DFT-PBEsol predicts that B4P2AsSb (space group #25) (uniaxial ε_[001] = +2%, ε⊥ = 0) has a lowest zone-centre optic mode frequency (negative when imaginary) of 132.3 1/cm.
MACE-MPA-0 (machine-learned potential) gives SiO2 (space group Pna21) (+3% uniaxial strain along [001]) an E_strain of 2.861 meV atom⁻¹ and a uniaxial tensile stress (negative in compression) of 1.942 GPa.
DFT-PBE gives CuSn4 (space group Ccce) (+3% biaxial strain in the (010) plane) a half-trace of the in-plane stress tensor (compression negative) of 1.546 GPa.
DFT (r2SCAN) gives SrPbNb2O6 (space group #123) a volume per atom of 13.3 Å³/atom.
DFT-PBE gives PrCr4In8 (space group #139) an E_form of 0.10 eV per atom.
DFT-PBE predicts that perovskite TlMnF3 has a me* of 0.51 m_e.
DFT (LDA) predicts that H2CdO2 (space group P-3m1) (-2.4% biaxial strain in the (0001) plane, other dimensions held) has a computed direct band gap of 2.276 eV.
r2SCAN+rVV10 gives HgZn4S5 (space group #160) (remark: doubtful: it includes the strain energy of another functional's geometry) an E_form of -0.83 eV per atom.
DFT (LDA) predicts that WTaSe4 (space group #164) has a DOS near EF (about ±0.4 eV) of 0.353 states/eV per atom.
DFT-PBEsol gives CdIn (space group Pmmn) a maximum first-shell bond length around indium of 3.345 angstrom.
DFT (LDA) predicts that WMoO6 (space group #25) (biaxially strained by -3% in the (001) plane) has a volume per atom of 13.2 Å³/atom.
PBE+D3(BJ) predicts that AlGa3B4N4P4 (space group P-6m2) (+3% biaxial strain in the (0001) plane) has a lattice strain perpendicular to the (0001) planes of -0.175 %.
GFN1-xTB (tight binding) gives Ge5Si3 (space group P3m1) (-2.4% uniaxial strain along [0001]) a volume per atom of 23.1 Å³/atom.
DFT (LDA) gives InGa3N4 (space group #38) (biaxially strained by -0.5% in the (010) plane) a computed direct band gap of 0.722 eV. In the lab, InGa3N4 (alloy, P63mc) shows a band gap of 2.55 eV (film, 105 nm, 295 K, optical transmission).
SevenNet-0 (machine-learned potential) gives HfTa5C6 (space group #12) (+1.5% shear deformation between [010] and [001]) an E_strain of 1.055 meV atom⁻¹ and a σ_shear of 1.968 GPa.
DFT-PBE gives IrPtCu2Al8 (space group #21) a volume per atom of 15.5 Å³/atom.
DFT-PBE predicts that RhCo (space group #166) has a cell parameter a of 2.648 angstrom, a cell length c of 12.74 angstrom, a ρ of 10.42 g/cm^3, an average nearest-neighbor distance of 2.616 angstrom, a minimum first-shell distance around Rh of 2.616 angstrom and a maximum first-shell bond length around rhodium of 2.648 angstrom.
optB88-vdW predicts that TaNbP2 (space group #44) (ordering with Imm2 symmetry, 50% of pairs unlike) has a computed energy band gap of 0.00 eV.
MS2 gives NiCuAl (space group #156) a computed energy band gap of 0.00 eV.
rev-vdW-DF2 gives InBAl2As4 (space group #6) (ε_[100] = -1.6%, uniaxial) (remark: doubtful) a me* of 0.25 m_e.
rev-vdW-DF2 predicts that AlBP2 (space group #51) has a volume per atom of 19.3 Å³/atom.
DFT-PBEsol predicts that Cs2Ag2SiGeO6 (space group #5) has an average distance from the Cs site to its first coordination shell of 2.987 angstrom.
PW91 gives Co5Ge2Si3 (space group #123) (biaxially strained by +1% in the (001) plane) a computed energy band gap of 0.00 eV.
DFT (LDA) gives NiO (space group #166) (ε_[11-20] = +1.5%, uniaxial) a magnetic moment per atom of 0.00 Bohr magnetons per atom.
DFT-PBE predicts that HfZrO4 (space group P21/c) has an energy relative to the R-3m phase of -34.46 meV atom⁻¹.
DFT-PBEsol gives PtVSi (space group P63/mmc) (-1.5% biaxial strain in the (0001) plane) a magnetic moment per atom of 0.13 Bohr magnetons per atom.
DFT-PBEsol gives HfSiC2 (space group #156) (in the TiSiC2 lattice) a reciprocal of the direction-averaged inverse hole effective mass of 0.565 m_e.
GFN1-xTB (tight binding) gives In2GaAlP4 (space group #8) a volume per atom of 23.8 Å³/atom.
GFN1-xTB (tight binding) gives In2PAs (space group #216) a longitudinal sound speed in the polycrystalline material of 4.044 km s⁻¹, a transverse acoustic velocity vT in polycrystalline form of 1.875 km s⁻¹ and a θD from the mean sound velocity of 209.0 K.
DFT-PBEsol predicts that Mn2PtNi5 (space group #47) (ε_[100] = -1%, uniaxial) has a volume per atom of 11.4 Å³/atom.
PET-OMat-S (machine-learned potential) predicts that RuPdSi2 (space group #31) has an E_form of -0.58 eV per atom.
DFT-PBE gives Ta2Si3C2Ge3 (space group #160) a ρ of 7.078 g/cm^3, an average nearest-neighbor distance of 2.192 angstrom, a cell parameter a of 3.205 angstrom, a cell length c of 54.44 angstrom and an average distance from the Ta site to its first coordination shell of 2.425 angstrom.